DFT results

ordered Cs0.5Li0.5I (P4/nmm), +3% uniaxial strain along [001] by GAM -> volume 46.3 A^3/atom
Ca3GeO5 (P-43m) by BEEF-vdW -> volume 15.0 A^3/atom
SrTiP2O8 (P-3) by SevenNet-l3i5 (machine-learned potential) -> compression modulus 41 GPa
CdZn5S4Te2 (Cm) by r2SCAN+rVV10 -> E_form -0.78 eV atom⁻¹
Rb3K2AgBi2 (R-3m) by r²SCAN -> electron band mass 0.14 m_e
B7N5P2 (I-4m2), at 20 GPa by PBEsol -> volume 6.9 A^3/atom
Gd2MnCo2 (Immm) by PBEsol (remark: not the ground state) -> near-Fermi-level density of states (DOS, window half-width ≈ 0.2 eV) 1.114 states/eV per atom, spin polarisation of the electronic states near the Fermi level -18.27 %, Voigt–Reuss–Hill shear modulus 25.32 GPa, Young's modulus (Voigt–Reuss–Hill average) 69.74 GPa, maximum spin magnetic moment on a single atom 6.920 μB, νH 0.377
Sc2NiZn (Amm2) by WC -> calculated Eg 0.00 eV
AlSb (F-43m), at 1 GPa by r²SCAN -> volume 29.1 A^3/atom; vs experimental value: AlSb (F-43m) at ambient pressure: volume 28.86 Å³/atom (diffraction)
RbKNa2SeS (Imm2) by HSE06 -> E_form -1.18 eV atom⁻¹
Hf2SnS6 (P-3m1), at 1 GPa by r2SCAN+D3(BJ) -> lowest zone-center optical phonon frequency (negative if imaginary) 23.19 1/cm
CuIn2PSe2 (I-4m2), at 4 GPa by r²SCAN -> calculated Eg 0.31 eV
LaAuIn5 (P4/mmm) by r²SCAN -> near-Fermi-level density of states (DOS, window half-width ≈ 0.2 eV) 0.410 states/eV per atom
YPdIn (P-62m) by r2SCAN+rVV10+SOC -> volume 21.5 A^3/atom
HfTa2TiN2 (Pm) by HSEsol -> calculated Eg 0.00 eV
ZnAsS3 (C2/m), +1.5% biaxial strain in the (001) plane, other dimensions held by DD-r2SCANH -> calculated Eg 2.88 eV